{"compound": "YSi2", "space_group": "P6/mmm", "method": "r2SCAN", "remark": "elastically unstable", "density [g/cm3]": 4.20, "experiment": "density = 4.265 g/cm³ (hexagonal, X-ray)"}
{"compound": "triclinic Au2SeCl2", "space_group": "#2", "method": "r²SCAN+rVV10", "electron effective mass parallel to the layers [m₀]": 0.61, "m*_DOS (electrons) [m₀]": 1.2, "effective density of states at the conduction band edge at 300 K [cm^-3]": 3.4e+19, "energy of the next conduction band above the lowest one [eV]": 0.42, "effective mass (holes) [m₀]": 0.60, "mh* (∥ layers) [m₀]": 0.45}
{"compound": "tetragonal VRhGe", "space_group": "#129", "method": "r2SCAN", "worst-axis resistivity scaling figure of merit ρ0 × λ [×10⁻¹⁶ Ω m²]": 61.6}
{"compound": "MgIn6Bi2", "space_group": "C2/c", "method": "r²SCAN+rVV10", "plasma frequency ωp [eV]": 4.68, "Fermi velocity vF (rms) [×10⁵ m/s]": 7.50, "bulk resistivity × electron mean free path [×10⁻¹⁶ Ω m²]": 18.1, "minimum plasma frequency [eV]": 4.37, "ħω_p (max) [eV]": 5.13, "figure of merit ρλ along the optimal transport axis [×10⁻¹⁶ Ω m²]": 15.4}
{"compound": "rhombohedral Y8Sn3Te4S", "space_group": "#166", "method": "r²SCAN+rVV10", "ε2 at 0.5 eV excluding the intraband (Drude) term": 5.3, "ε2 at 0.75 eV excluding the intraband (Drude) term": 5.8, "ε2 at 1 eV excluding the intraband (Drude) term": 7.3, "ε2 at 1.25 eV excluding the intraband (Drude) term": 9.4, "ε2 at 1.5 eV excluding the intraband (Drude) term": 10, "ε2 at 2 eV excluding the intraband (Drude) term": 9.3}
{"compound": "tetragonal NiPt5Ag2", "space_group": "#139", "method": "r2SCAN", "unsigned on-site spin magnetic moment (Ni, w/ SOC) [μ_B]": 1.02, "unsigned on-site spin magnetic moment (Pt, w/ SOC) [μ_B]": 0.17, "total spin moment (SOC included) [μB per formula unit]": 1.76}
{"compound": "monoclinic Ca3Ir3Ge8", "space_group": "#12", "method": "r2SCAN", "CIE L*": 78, "a*": 1, "yellowness (b*)": 2, "colour coordinate C* (CIELAB)": 2}
{"compound": "orthorhombic Rb2VS3", "space_group": "#63", "method": "HSE06", "calculated energy gap [eV]": 1.96}
{"compound": "monoclinic SrZn11Al", "space_group": "#12", "method": "r2SCAN", "C_abs/V of a small sphere in water (400–700 nm) [μm²/μm³]": 7.5, "C_abs/V of a small sphere in water (700–1350 nm) [μm²/μm³]": 2.5}
{"compound": "trigonal KHgScCl6", "space_group": "#163", "method": "r²SCAN+rVV10", "average volume per atom [Å³ per atom]": 28.5}
{"compound": "orthorhombic copper germanate", "space_group": "#51", "method": "r²SCAN shifted to the HSE06 gap", "refractive index along the a axis at 589 nm": 1.83, "refractive index along the b axis at 589 nm": 2.01, "nc(589 nm)": 1.86}
{"compound": "Rb2KLaCl6", "space_group": "P21/c", "method": "r²SCAN+rVV10", "number of 4p electrons per rubidium atom in filled states": 6.0, "centre of gravity of the occupied Rb 4p states with respect to the top of the valence band [eV]": -8.09, "number of 3p electrons per potassium atom in filled states": 6.0, "centre of gravity of the occupied K 3p states with respect to the top of the valence band [eV]": -10.65, "number of 5d electrons per lanthanum atom in filled states": 1.6, "number of 4f electrons per lanthanum atom in filled states": 0.2}
{"compound": "triclinic Mn5Cr(PO4)6", "space_group": "#1", "method": "r²SCAN+U shifted to the HSE06 gap", "RI (long-wavelength limit)": 1.96, "high-frequency dielectric constant ε∞": 3.84, "refractive index at 589 nm": 2.20, "birefringence in the long-wavelength limit": 0.079, "double refraction for 589 nm light": 0.172, "photon energy at which the direct absorption coefficient reaches 1 μm⁻¹ [eV]": 2.21}
{"compound": "cubic Zr4Ni7Ge6", "space_group": "#229", "method": "r2SCAN", "CIE L*": 76, "a*": 1, "yellowness (b*)": 3, "colour coordinate C* (CIELAB)": 3}
{"compound": "rhombohedral ordered Cd0.2Zn0.8Se", "space_group": "#160", "method": "GW (G0W0@r²SCAN)", "calculated direct gap Eg^dir [eV]": 2.16, "quasiparticle residue at the top of the valence band": 0.78, "quasiparticle renormalization factor Z at the CBM": 0.81, "bandgap calculated with spin–orbit coupling (SOC) [eV]": 2.04, "calculated direct band gap with SOC [eV]": 2.04, "experiment": "Cd0.2Zn0.8Se (alloy, zincblende, F-43m): band gap = 2.37 eV (film, 300 K, spectroscopic ellipsometry)"}
{"compound": "hexagonal CrN (chromium nitride)", "space_group": "#187", "method": "r2SCAN", "bulk modulus [GPa]": 229, "experiment": "CrN (Pnma): bulk modulus = 243 GPa (zero-pressure modulus from compression)"}
{"compound": "orthorhombic Rb2Mg5P4", "space_group": "#63", "method": "r2SCAN", "enthalpy of formation [eV per atom]": -0.81}
{"compound": "ScRuCu2", "space_group": "P4/mmm", "method": "r2SCAN", "modulus of rigidity [GPa]": 51.4, "modulus of elasticity [GPa]": 138, "Poisson's coefficient ν": 0.35, "density [g/cm3]": 8.11, "bulk modulus (K) [GPa]": 149, "universal anisotropy factor AU": 2.7}
{"compound": "orthorhombic Sr2NiAu", "space_group": "#38", "method": "r2SCAN", "total DOS at the Fermi energy calculated with SOC [per eV per atom]": 0.47}
{"compound": "tetragonal MgGa2SnN4", "space_group": "#121", "method": "GW (G0W0@r²SCAN)", "calculated energy gap [eV]": 2.62}
{"compound": "tetragonal Sr4Mg3Ga", "space_group": "#123", "method": "r2SCAN", "principal EFG component Vzz at the Ga site [×10²¹ V/m²]": -2.07, "EFG asymmetry parameter η at the Ga site": 0.00, "Ga quadrupolar coupling constant CQ (absolute value) [MHz]": 8.57, "max. NQR freq. (Ga) [MHz]": 4.29}
{"compound": "tetragonal RhIr6Pt", "space_group": "#123", "method": "r2SCAN", "ε′(633 nm)": -27, "ε″(633 nm)": 35}
{"compound": "BaMg4Ga", "space_group": "Pmma", "method": "r2SCAN", "unscreened intraband plasma energy [eV]": 2.94, "lowest bare plasma energy over all polarisations [eV]": 2.19, "energy of the lowest plasmon mode [eV]": 9.92, "localized surface plasmon resonance quality factor −ε1/ε2 at 633 nm": 0.30, "solar absorptance of an opaque sample [%]": 35, "visible light transmittance of a 10 nm film [%]": 17}
{"compound": "monoclinic K2(OH)Cl", "space_group": "#11", "method": "r2SCAN", "mean Bader atomic volume of potassium [Å3]": 21.2, "mean Bader atomic volume of oxygen [Å3]": 20.7, "mean Bader atomic volume of hydrogen [Å3]": 3.7, "mean Bader atomic volume of chlorine [Å3]": 37.7}
{"compound": "trigonal lutetium trihydride", "method": "r2SCAN", "principal EFG component Vzz at the Lu site [×10²¹ V/m²]": 8.86, "EFG asymmetry parameter η at the Lu site": 0.23, "Lu quadrupolar coupling constant CQ (absolute value) [MHz]": 748, "max. NQR freq. (Lu) [MHz]": 159}
{"compound": "orthorhombic Mg3AgZn2", "space_group": "#65", "method": "r2SCAN", "reflectance (λ = 450 nm) [%]": 83, "reflectance (λ = 550 nm) [%]": 84, "reflectance (λ = 633 nm) [%]": 87, "reflectance (λ = 650 nm) [%]": 87}
{"compound": "Ca3ScZn4", "space_group": "P4/mmm", "method": "r2SCAN", "λ_dip (reflectance) [nm]": 600, "minimum reflectance of the dip [%]": 45}
{"compound": "rhombohedral Cr2W3O12", "space_group": "#148", "method": "HSE06", "calculated energy gap [eV]": 4.73}
{"compound": "hexagonal MoBr3 (molybdenum tribromide)", "space_group": "#193", "method": "r²SCAN+U+rVV10 shifted to the HSE06 gap", "photon energy at which the direct absorption coefficient reaches 1 μm⁻¹ [eV]": 3.22, "calculated absorption edge offset above Eg [eV]": 0.10, "photon energy at which the direct absorption coefficient reaches 10 μm⁻¹ [eV]": 3.41, "α at 589 nm (direct transitions only) [per μm]": 0.00, "ideal solar conversion efficiency of a 0.5 micron thick PV cell without phonon-assisted absorption [%]": 2.6}
{"compound": "Sr3In4Ge2", "space_group": "C2/m", "method": "r2SCAN", "bulk modulus [GPa]": 40}
{"compound": "tetragonal LaPd4Al8", "space_group": "#139", "method": "r2SCAN", "CIE L*": 79, "a*": 2, "yellowness (b*)": 3, "colour coordinate C* (CIELAB)": 4}
{"compound": "tetragonal RhPt3", "space_group": "#123", "method": "r²SCAN + spin-orbit coupling", "MCA constant [MJ/m³]": 5.30, "magnetocrystalline energy [meV per magnetic atom]": 2.0, "anisotropy field [T]": 32, "magnetic hardness parameter": 6.13, "theoretical maximum energy product [kJ/m³]": 35, "spin magnetisation [T]": 0.42}